First-principles data

δ-TiH2 (space group Fm-3m, #225) / r2SCAN meta-GGA / volume 7.1 Å³ per atom; vs experiment: volume 7.42 Å³/atom (diffraction)
ZrHfSrBaO6 (space group F-43m, #216) / GGA-PBE / volume 14.7 Å³ per atom
SiGe (space group Imm2) / GFN1-xTB (tight binding) / volume 24.3 Å³ per atom
Si7Ge (space group P-43m) / PET-MAD-S 1.6 (machine-learned potential) / volume 20.5 Å³ per atom
GaB5N4P2 (space group Cm, #8) / GFN1-xTB (tight binding) / volume 12.6 Å³ per atom
ordered Sn0.5Si0.5O2 (space group P21, #4), +3% [010] uniaxial strain / GGA-PBE / volume 17.0 Å³ per atom
SnZn2GeO6 (space group C2/m, #12), +1% [001] uniaxial strain / PET-MAD-S 1.6 (machine-learned potential) / volume 11.4 Å³ per atom
AgIn (space group R-3m) / r2SCAN+rVV10 / volume 20.3 Å³ per atom